DFT results

Q: What does HSE06 hybrid DFT give for Hf6N2O in P-31m (at 5 GPa)?
A: The average volume per atom is 15.0 A^3/atom.

Task: estimate the r2SCAN meta-GGA result for Li2Ga in Cmcm.
Answer: average volume per atom 15.3 A^3/atom
In experiments on it, the volume is 15.83 Å³/atom (diffraction).

Task: estimate the MACE-MPA-0 (machine-learned potential) result for K2LiInBr2Cl4 in P1.
Answer: average volume per atom 34.4 A^3/atom

Q: What does HSE06 hybrid DFT give for Rb2AuH5 in I4mm?
A: The average volume per atom is 20.2 A^3/atom.

Task: estimate the GGA-PBEsol result for Mg5CdSe6 in P31m.
Answer: average volume per atom 26.5 A^3/atom

Task: estimate the r2SCAN meta-GGA result for LuBiO4 in P2/c.
Answer: average volume per atom 12.6 A^3/atom

Task: estimate the MEAM (force field) result for L12 TiCo3 (-2.4% (110) biaxial strain).
Answer: average volume per atom 11.4 A^3/atom
Experiment gives unstrained TiCo3 (Pm-3m) a volume of 11.38 Å³/atom (diffraction).

Q: What does GGA-PBEsol give for LaAu4ZnIn in I-4m2?
A: The average volume per atom is 19.5 A^3/atom.

Task: estimate the HISS result for CaAgCuSi2 in I-4m2.
Answer: average volume per atom 17.8 A^3/atom

Task: estimate the HSE06 hybrid DFT result for ScCu2Sn3 in P6/mmm.
Answer: average volume per atom 22.0 A^3/atom

Q: What does HISS+SOC give for Mg4RhAg in P4/mmm?
A: The average volume per atom is 18.1 A^3/atom.

Q: What does r2SCAN meta-GGA give for Nb4CN3 in P-3m1?
A: The average volume per atom is 10.8 A^3/atom.

Q: What does r2SCAN meta-GGA give for Sc2Zr2FeRuCo2 in I4mm?
A: The average volume per atom is 15.8 A^3/atom.

Q: What does OFR2 give for Hf3Zn2In in P4/mmm (+1% [001] uniaxial strain)?
A: The average volume per atom is 18.5 A^3/atom.

Q: What does r2SCAN meta-GGA give for Cd4SnTe5 in Immm?
A: The average volume per atom is 28.7 A^3/atom.

Q: What does r2SCAN meta-GGA give for Re3N in P-6m2?
A: The average volume per atom is 12.2 A^3/atom.

Q: What does r2SCAN meta-GGA give for Rb2BaPtO4 in I-4m2?
A: The average volume per atom is 18.6 A^3/atom.

Q: What does OFR2 give for AlB2-type ScZn2 (-3% (0001) biaxial strain)?
A: The average volume per atom is 16.2 A^3/atom.

Task: estimate the GGA-PBEsol result for zinc blende Si0.5Ge0.5 in F-43m (+0.75% [110] uniaxial strain).
Answer: average volume per atom 21.3 A^3/atom

Q: What does r²SCAN+rVV10 give for Ge2S3Se in Pm?
A: The average volume per atom is 20.6 A^3/atom.

Task: estimate the PET-MAD-S 1.6 (machine-learned potential) result for BaSr3Cl8 in Pm-3m.
Answer: average volume per atom 29.6 A^3/atom

Q: What does DFT-LDA give for Ga2Te5 in I4/m (+0.75% uniaxial strain along [100])?
A: The average volume per atom is 30.1 A^3/atom.

Task: estimate the MACE-MPA-0 (machine-learned potential) result for TiAgB in Cmcm (-2.4% (100) biaxial strain).
Answer: average volume per atom 12.7 A^3/atom

Task: estimate the r²SCAN+SOC result for Zr5Ru3 in P4/mmm.
Answer: average volume per atom 18.6 A^3/atom